Computed values

DFT (PBEsol) predicts that a (0 0 1)-oriented rock-salt lanthanum monoselenide surface in Fm3̄m (9.2 Å thick film) has an electronic density of states near the Fermi level (within about 0.2 eV) of 0.522 states/eV per atom.

DFT (PBE) gives a (0 0 1)-oriented rutile tungsten(IV) oxide surface in P4₂/mnm (9.3 Å thick film) an electronic density of states near the Fermi level (within about 0.2 eV) of 0.322 states/eV per atom.

PBEsol+D3(BJ) predicts that a neutral As interstitial in Ga2PAs in R3m (32-atom cell, from the pure elements) (remark: doubtful: it includes the strain energy of another functional's geometry) has an energy of formation of 3.82 eV.

r2SCAN meta-GGA gives bismuth indate in R32 a calculated widest DOS gap near the Fermi level EF of 2.134 eV and a calculated energy gap between occupied and unoccupied states of 2.134 eV.

DFT (PBEsol) predicts that Zn_Ga (6-fold site) in alpha-Ga₄GeO₈ (substituted fraction x = 1/8) (remark: doubtful: it includes the strain energy of another functional's geometry) has a substitution energy of 3.16 eV.

Measurements on AlN (P63mc) find an ionisation energy of 9.5 eV (air-exposed epitaxial film, unchanged after sputter and anneal, synchrotron ARUPS). PBE0@PBE gives a (101̄0)-oriented layered hexagonal aluminium nitride surface (11.4 Å thick film) a valence band maximum below the vacuum level of 5.84 eV.

PW91 predicts that ordered Hf₀.₅Zr₀.₂₅Ti₀.₂₅O₂ in I4̄ (remark: doubtful: it includes the strain energy of another functional's geometry) has a formation energy from the elements of -3.38 eV per atom.

DFT (PBE) gives a (100) film of HfZrSi2 (about 11 Å thick (on the ordered crystal's own axes), with Nb for the outermost Zr) an average nearest-neighbor distance ⟨dNN⟩ of 2.617 Å, a geometric thickness (center to center of the outermost atoms) of 9.035 Å and a first-neighbor distance from a substitutional site to the film's host atoms of 2.572 Å.

DFT (PBEsol) gives neutral V_Zn in wurtzite zinc telluride (36 atoms/cell) an average outward breathing displacement of the defect's nearest neighbours of -0.182 Å and a maximum host-atom displacement Δr_max of 0.229 Å.

HSE06 hybrid DFT gives a 2D form of SnSSe in P3m1 (thickness 1 layer) (remark: doubtful) a valence band maximum below the vacuum level of 6.83 eV.

When SnSe (orthorhombic (GeS-type, Pnma)) is measured, the ionisation energy is 4.92 eV ((100) face, XPS secondary cut-off). HSEsol gives a 2D form of α-stannous selenide in Pnma (thickness of 2 layers) a valence band maximum below the vacuum level of 4.75 eV.

DFT (PBEsol) gives Ca2PbTiO6 in I4/m a mean atomic volume of 12.4 Å3/atom.

PBE+D3(BJ) gives ordered AlP₀.₅As₀.₅ in R3m a lowest q = 0 optical phonon frequency ν_opt (minus sign if imaginary) of 88.56 1/cm.

r2SCAN meta-GGA gives ordered SnGe₁.₅Si₀.₅N₄ in Pm a calculated bandgap of 1.60 eV.

r2SCAN meta-GGA predicts that Nb₂Rh₅Cu₂Al₅ in P4mm (remark: doubtful: it includes the strain energy of another functional's geometry) has a formation energy from the elements of -0.75 eV per atom.

DFT (PBEsol) predicts that a (112̄0)-oriented ordered In₀.₄Al₀.₆As surface in R3m (4.1 Å thick film) has a valence band maximum below the vacuum level of 5.45 eV.